- VOCl (No. 59), +0.75% equibiaxial strain in (001): r2SCAN+D3(BJ) volume per atom 16 A^3/atom [experiment: unstrained VOCl (Pmmn): volume 16.44 Å³/atom (diffraction)]
- θ-Al₂O₃ (No. 12), [001] axis strained uniaxially by -2.4%: MACE-MPA-0 (machine-learned potential) volume per atom 10 A^3/atom [experiment: unstrained Al2O3 (C2/m): volume 9.37 Å³/atom (diffraction)]
- rock-salt HfC (No. 225): AM05 volume per atom 12 A^3/atom
- L12 NbRu₃, at 5 gigapascals: MACE-MPA-0 (machine-learned potential) volume per atom 15 A^3/atom
- BaB₆ (No. 221): PBEsol volume per atom 11 A^3/atom [experiment: volume 11.11 Å³/atom (diffraction)]
- ReSSe (No. 164), +3% equibiaxial strain in (0001): r2SCAN+D3(BJ) volume per atom 19 A^3/atom
- ZrVSiGe (No. 25), -1.2% equibiaxial strain in (001): PBE volume per atom 16 A^3/atom
- GeO₂ (No. 9), -0.75% equibiaxial strain in (001): PBE volume per atom 17 A^3/atom [experiment: unstrained GeO2 (P42/mnm): volume 9.22 Å³/atom (diffraction)]
- Pd₃AgCuIn (No. 156): LDA volume per atom 15 A^3/atom
- Zr₆NiZn (No. 200): PBEsol volume per atom 19 A^3/atom
- Zr₁₀Al₃P₃ (No. 189): PBE volume per atom 20 A^3/atom
- KCdI₂Br (No. 123): SCAN volume per atom 38 A^3/atom
- HfCoSi (No. 216): SevenNet-0 (machine-learned potential) volume per atom 16 A^3/atom
- HgSnMgO₃ (No. 25), at 12 gigapascals: MACE-MPA-0 (machine-learned potential) volume per atom 13 A^3/atom
- TiBi (No. 225): MACE-MPA-0 (machine-learned potential) volume per atom 23 A^3/atom
- SbGaSeTe2 (R3m): PBE+D3(BJ) volume per atom 27 A^3/atom